DFT results

* GeSi2N4 (Cc, no. 9), substitutional indium on the germanium site, sublattice concentration 1/4: PBEsol calculated maximum bandgap in the neighbourhood of the Fermi energy 3.151 eV, calculated energy gap between occupied and unoccupied states 0.000 eV
* ordered SnS1.75Se0.25 (P3m1, no. 156), neutral vacancy on the sulfur sublattice (site 2 of 7), 36 atoms per supercell: PBEsol+D3 calculated maximum bandgap in the neighbourhood of the Fermi energy 0.536 eV, calculated energy gap between occupied and unoccupied states 0.536 eV
* ordered CsCl0.6Br0.4 (Cmmm, no. 65): PW91 calculated maximum bandgap in the neighbourhood of the Fermi energy 4.888 eV, calculated energy gap between occupied and unoccupied states 4.888 eV
* zirconium platinum silicide (ZrPtSi) (F-43m, no. 216), substitutional niobium on the zirconium site, sublattice concentration 1/8: PBE calculated maximum bandgap in the neighbourhood of the Fermi energy 1.285 eV, calculated energy gap between occupied and unoccupied states 0.000 eV
* M'-TaYO4 (P2/c, no. 13), substitutional nitrogen on the oxygen site (3-fold site), N doping level: 6.25%: PBE0 (remark: doubtful) calculated maximum bandgap in the neighbourhood of the Fermi energy 3.101 eV; vs measured: TaYO4 (P2/c): optical gap 5.1 eV (at an unstated temperature, from absorption and luminescence, on a powder)
* ordered Ga0.25Al0.75P0.25Sb0.25As0.5 (Amm2, no. 38): SCAN calculated maximum bandgap in the neighbourhood of the Fermi energy 0.892 eV, calculated energy gap between occupied and unoccupied states 0.892 eV
* InScZnO4 (R3m), neutral Zn vacancy, 28-atom cell: PBEsol calculated maximum bandgap in the neighbourhood of the Fermi energy 1.956 eV, calculated energy gap between occupied and unoccupied states 0.053 eV
* GeSi2 (Imm2, no. 44): HSE06@PBE calculated maximum bandgap in the neighbourhood of the Fermi energy 1.183 eV, calculated energy gap between occupied and unoccupied states 1.183 eV
* SnSi2O6 (C2, no. 5), neutral vacancy on the oxygen sublattice (site 3 of 3), 36 atoms per supercell: PBEsol calculated maximum bandgap in the neighbourhood of the Fermi energy 3.171 eV, calculated energy gap between occupied and unoccupied states 3.171 eV
* ordered ZnS0.5Se0.25Te0.25 (R3m, no. 160), neutral vacancy on the selenium sublattice, 32 atoms per supercell: HSE06@PBE calculated maximum bandgap in the neighbourhood of the Fermi energy 1.216 eV, calculated energy gap between occupied and unoccupied states 1.216 eV
* ordered In0.75Al0.25N (P3m1, no. 156): revPBE+D3 calculated maximum bandgap in the neighbourhood of the Fermi energy 0.535 eV, calculated energy gap between occupied and unoccupied states 0.535 eV
* ordered Cs0.5Li1.5S (P-3m1, no. 164): r²SCAN calculated maximum bandgap in the neighbourhood of the Fermi energy 3.081 eV, calculated energy gap between occupied and unoccupied states 3.081 eV
* barium telluride (BaTe2) (I4/mcm, no. 140): HSE06@PBE calculated maximum bandgap in the neighbourhood of the Fermi energy 0.903 eV, calculated energy gap between occupied and unoccupied states 0.903 eV
* rock-salt NaCl (Fm-3m), neutral Cu interstitial, 32-atom cell: PBEsol+D3(BJ) calculated maximum bandgap in the neighbourhood of the Fermi energy 3.185 eV, calculated energy gap between occupied and unoccupied states 0.000 eV; vs measured: undoped NaCl (rock-salt, Fm-3m): band gap 8.5 eV (approximate)
* Pb4CdSTe4 (Cm): r²SCAN calculated maximum bandgap in the neighbourhood of the Fermi energy 0.804 eV, calculated energy gap between occupied and unoccupied states 0.804 eV
* Ge2SiN4 (P21/m), C substituting for N (site 3 of 4), 1 in 16: HSE06@PBE (remark: doubtful) calculated maximum bandgap in the neighbourhood of the Fermi energy 1.876 eV
* Mg4SSeTe2 (Pm): PBE0 calculated maximum bandgap in the neighbourhood of the Fermi energy 3.094 eV, calculated energy gap between occupied and unoccupied states 3.094 eV
* alpha-CoNaO2: B3LYP calculated maximum bandgap in the neighbourhood of the Fermi energy 4.167 eV, calculated energy gap between occupied and unoccupied states 4.167 eV
* ordered PbZr0.5Ti0.5O3 (Pmm2, no. 25): r²SCAN calculated maximum bandgap in the neighbourhood of the Fermi energy 2.721 eV, calculated energy gap between occupied and unoccupied states 2.721 eV
* ordered Cd0.5Zn0.5S0.5Se0.5 (R3m, no. 160): PBE calculated maximum bandgap in the neighbourhood of the Fermi energy 0.547 eV, calculated energy gap between occupied and unoccupied states 0.547 eV; vs measured: Cd0.5Zn0.5S0.5Se0.5 (wurtzite, P63mc): band gap 2.43 eV (film, 300 K, optical transmission)
* 8H-SiC: PBE+D4 calculated maximum bandgap in the neighbourhood of the Fermi energy 1.968 eV, calculated energy gap between occupied and unoccupied states 1.968 eV; vs measured: band gap 2.86 eV (8H, indirect, exciton gap)
* Ga3NO3 (R-3m, no. 166): PBE calculated maximum bandgap in the neighbourhood of the Fermi energy 1.668 eV, calculated energy gap between occupied and unoccupied states 1.668 eV
* ZnSiN2 (P3m1), neutral Si vacancy, 36-atom cell: PBE+D3(BJ) (remark: doubtful: the moment doesn't fit the electron count, so bands are partly filled on this k-mesh) calculated maximum bandgap in the neighbourhood of the Fermi energy 1.365 eV, calculated energy gap between occupied and unoccupied states 0.000 eV
* potassium lanthanum oxide (KLaO2) (R-3m, no. 166), substitutional yttrium on the lanthanum site, sublattice concentration 1/7: BLYP calculated maximum bandgap in the neighbourhood of the Fermi energy 3.905 eV, calculated energy gap between occupied and unoccupied states 3.905 eV